Calculations on Al substituting for Sn in HfSnTe4 [P3m1] (1 in 4) with PET-MAD-S 1.6 (machine-learned potential) (remark: doubtful: it includes the strain energy of another functional's geometry) yield a ΔE_sub of -0.62 eV.

Calculations on the Ta₂Pt₄Ni₃(001) surface [C2/m, no. 12] (film thickness 7.5 Å) with DFT-HSE06 yield a theoretical energy gap of 0.00 eV.

With r2SCAN+SOC, we obtain for the point defect Br_Se (site 3 of 3) in Cd₂Hg₃Se₃Te₂ [Cm, no. 8] (1 out of 9) (remark: doubtful: it includes the strain energy of another functional's geometry) a ΔE_sub of -0.25 eV.

With DFT-r2SCAN, we obtain for Ca₂RhPt₃Si₄ [C222, no. 21] a unit-cell parameter a of 5.799 Å, a lattice parameter b of 5.803 Å and a length of lattice vector c of 10.13 Å.

With DFT-r2SCAN, we obtain for Te substituting for Si (site 2 of 2) in alpha-Si3N4 [P31c] (1 in 12) a ΔE_sub of 8.55 eV.

Calculations on a neutral Fe vacancy (site 4 of 4) in Mo3RuFe8 [P3m1] (36-atom cell) with DFT-PBEsol yield a mean outward relaxation of the nearest neighbours around the defect of -0.109 Å and a largest atomic shift in the host crystal of 0.172 Å.

Calculations on the point defect In_Hg (site 2 of 4) in MgCd₂Hg₄Te₇ [P1, no. 1] (1 out of 8) with DFT-PBEsol (remark: doubtful) yield a ΔE_sub of 0.11 eV.

With DFT-r2SCAN, we obtain for Lu substituting for Y (site 2 of 2) in SrY4Se5 [R-3m] (25% Lu) a unit-cell parameter a of 4.117 Å, a length of lattice vector c of 50.35 Å, an average bond length at the dopant site (6 nearest neighbors) of 2.835 Å and a change in average atomic volume of -1.606 %.

With MACE-MPA-0 (machine-learned potential), we obtain for SrCuGa₂Al [I-4m2, no. 119] a second-order elastic constant C44 of 35.23 GPa, a Poisson's ratio (Voigt–Reuss–Hill average) of 0.265, a longitudinal acoustic velocity (polycrystalline average) of 4.308 km/s, a S-wave velocity of the polycrystalline material of 2.436 km/s and a Debye temperature from elastic constants of 295.8 K.

With DFT-HSE06, we obtain for the point defect V_Pd (q = 0) (3-fold site) in Sr₃Pd₄Bi₂Sb₂ [P-3m1, no. 164] (44-atom supercell, referenced to the pure elements) (remark: doubtful: it includes the strain energy of another functional's geometry) a formation energy E_f of 1.38 eV.

Calculations on Ba3ScNb2O9 [P-3m1] with SCAN+rVV10 yield a D(E) averaged from about 0.4 eV below to about 0.4 eV above EF of 0.210 states/eV per atom.

Calculations on the point defect V_Te (q = 0) (site 1 of 2) in Sc₈Si₃Te₄Se [R-3m, no. 166] (32-atom supercell, referenced to the pure elements) with DFT-PBEsol yield a formation energy E_f of 3.51 eV.

Calculations on Pb₈Mg₂Te₅SSe₄ [Amm2, no. 38] with DFT-HSE06 yield a D_calc of 7.268 g/cm^3, an average distance from each atom to its closest neighbor of 2.883 Å, a unit-cell parameter a of 6.309 Å, a lattice parameter b of 6.308 Å, a length of lattice vector c of 30.91 Å and a mean nearest-neighbour (NN) separation for sulfur of 2.772 Å.

Calculations on a neutral Al-on-Ga antisite (site 2 of 2) in GaAlP2 [Pmm2] (48-atom cell, from the pure elements) with MACE-MPA-0 (machine-learned potential) yield a formation energy E_f of -0.39 eV.

Calculations on the Au₃CuIn(001) surface [P2₁/c, no. 14] (film thickness 8.3 Å) with DFT-PBEsol yield a workfunction of 4.57 eV.

With DFT-r2SCAN, we obtain for the point defect Bi_Sn (next to 3 Cu and 3 Ni) in Ni₂AuCuSn₄ [P-3m1, no. 164] (1 out of 16) a ΔE_sub of 0.41 eV.

With DFT-r2SCAN, we obtain for CaRh₆As₄ [P-6m2, no. 187] a unit-cell parameter a of 7.231 Å and a length of lattice vector c of 3.769 Å. Experimentally, it has a = 7.201, c = 3.755 Å (diffraction).

Calculations on the (110) surface of V2MoMn [Fm-3m] (4.2 Å film) with DFT-r2SCAN yield a D(E) averaged from about 0.2 eV below to about 0.2 eV above EF of 1.056 states/eV per atom.

With DFT-HSE06, we obtain for Ir8Cu2Al5Ga [Amm2] a D(E) averaged from about 0.4 eV below to about 0.4 eV above EF of 0.225 states/eV per atom and a ΔH_mix relative to Ir₄CuGa₃ (I4/mmm) and Ir₄CuAl₃ (I4/mmm) of 3.059 meV atom⁻¹.

Calculations on the TiW₃(0001) surface [R-3m, no. 166] (film thickness 5.5 Å) with DFT-HSE06 (remark: doubtful: it includes the strain energy of another functional's geometry) yield an E_surf of 3.67 J m⁻².

Calculations on the point defect V_Cr (q = 0) in CsCrTe₂ [R3m, no. 160] (28-atom simulation cell) with DFT-r2SCAN yield a mean outward relaxation of the nearest neighbours around the defect of 0.165 Å and a largest atomic shift in the host crystal of 0.227 Å.

Calculations on In substituting for Mg in LiMgPdSn [F-43m] (25% In) with MS2 yield a D(E) averaged from about 0.4 eV below to about 0.4 eV above EF of 0.239 states/eV per atom.

With DFT-HSE06, we obtain for a film, in (001) orientation, of Ni₄ZnO₅ (thickness ≈ 7 Å, indexed as {110} in the underlying cubic cell, Co substituted for the outermost Ni) (remark: doubtful) an ionization potential (IP) of 4.43 eV.

Calculations on the point defect Sc_Ta (site 1 of 2) in TiTa₂NbC₄ [P4mm, no. 99] (1 out of 8) with DFT-HSE06 (remark: doubtful) yield a ΔE_sub of -0.53 eV.